Simulation summary

Compound	Symmetry	System	experimental value	Theory	Remark	Result
BiSbS₃	-	2D slab	-	DFT-PBEsol	-	effective mass of electrons 0.20 m_0
GeSi₄C₅	P3m1	-	-	GFN1-xTB (tight binding)	-	mean atomic volume 11.5 Å³ per atom
SiC₇	P-43m	+0.8% (001) biaxial strain	-	DFT-PBEsol	without LO-TO splitting	highest phonon wavenumber at q = 0 (without LO–TO splitting) 1208 cm⁻¹
Ag2TaSbO6	R-3	-	-	SevenNet-l3i5 (machine-learned potential)	-	G_VRH 74.75 GPa; modulus of elasticity (Hill average) 196.7 GPa; elastic stiffness c11 281.9 GPa; elastic stiffness c12 120.8 GPa; elastic stiffness c13 134.7 GPa; elastic stiffness c33 255.4 GPa
PdPtSe₄O₁₀	P-1	-	-	rVV10	doubtful	directionally averaged hole effective mass (harmonic mean) 1.581 m_0
Ga₃Al₂P₃As₂	Imm2	-	-	DFT-PBEsol	-	lattice constant a 3.917 Å; cell length b 3.918 Å; unit-cell parameter c 27.64 Å; density ρ 3.961 g/cm³; mean nearest-neighbour (NN) spacing 2.385 Å
2H-CuInO2	P63/mmc	+2.4% biaxial strain in the (0001) plane	-	DFT-HSE06	-	computed electronic band gap 1.43 eV
MoCo₂B₄	Immm	-	volume 8.34 Å³/atom (diffraction)	vdW-DF-cx	-	mean atomic volume 8.2 Å³ per atom
Bi₂TeI	R-3m	+1.5% (0001) biaxial strain	-	PBE+D3(BJ)	-	strain-induced change in total energy 2.404 meV per atom; average in-plane stress (σxx + σyy)/2 (tensile > 0) 0.685 GPa
In₅AlP₅As	P3m1	+1.6% [1-100] uniaxial strain	-	HSE03	-	computed electronic band gap 1.06 eV
Ge₃C	P-6m2	-	-	GFN1-xTB (tight binding)	-	bulk modulus B0 75 GPa
GaAlSb2	C2/m	-	-	revPBE	-	computed electronic band gap 0.00 eV
wurtzite ZnTe	-	-	ZnTe (zinc blende, F-43m): highest zone-centre phonon 177 cm⁻¹ (single crystal, 300 K, off-resonance Raman)	DFT-PBEsol	without LO-TO splitting	highest phonon wavenumber at q = 0 (without LO–TO splitting) 187 cm⁻¹
cubic WO₃	-	+1.6% (110) biaxial strain	-	PET-OMat-S (machine-learned potential)	without LO-TO splitting	highest phonon wavenumber at q = 0 (without LO–TO splitting) 620 cm⁻¹
Hg2O	Pn-3m	-	-	MACE-MPA-0 (machine-learned potential)	without LO-TO splitting	highest phonon wavenumber at q = 0 (without LO–TO splitting) 259 cm⁻¹
MnNi₃	P4/mmm	-	-	DFT-r2SCAN	doubtful	near-Fermi-level density of states (DOS, window half-width ≈ 0.4 eV) 1.159 states/eV per atom
CoAgCu	P3m1	-3% (0001) biaxial strain	-	MACE-MPA-0 (machine-learned potential)	-	strain-induced change in total energy 25.82 meV per atom; average in-plane stress (σxx + σyy)/2 (tensile > 0) -10.80 GPa
SnPtS₂Se₂	P2/m	-	-	PBE+D3(BJ)	doubtful: the gap is so narrow that the bands may be inverted	effective mass of electrons 0.63 m_0
KLaSn₂O₆	P4/mmm	-	-	DFT-PBE	-	formation energy -2.08 eV/atom
Ga₂AsBi	P-4m2	-	-	PBE+D3(BJ)	doubtful: the cell is unstable against strain in DFT	elastic stiffness c44 30.08 GPa; νH 0.291; polycrystalline longitudinal sound velocity 3.624 km s⁻¹; polycrystalline shear wave velocity 1.968 km s⁻¹; Debye temperature from elastic wave velocities 216.0 K
Pt₂NiGe₂	Amm2	at 5 GPa	-	DFT-PBEsol	-	mean atomic volume 14.8 Å³ per atom
MnFe₂PdAs₈	P2/m	-	-	DFT-PBE	-	formation energy -0.25 eV/atom
BeCo₂O₄	Fd-3m	-	-	PBE+U	-	largest atomic spin magnetic moment 0.000 μ_B
Zr₃C	R-3c	-	-	MACE-MPA-0 (machine-learned potential)	-	mean atomic volume 18.9 Å³ per atom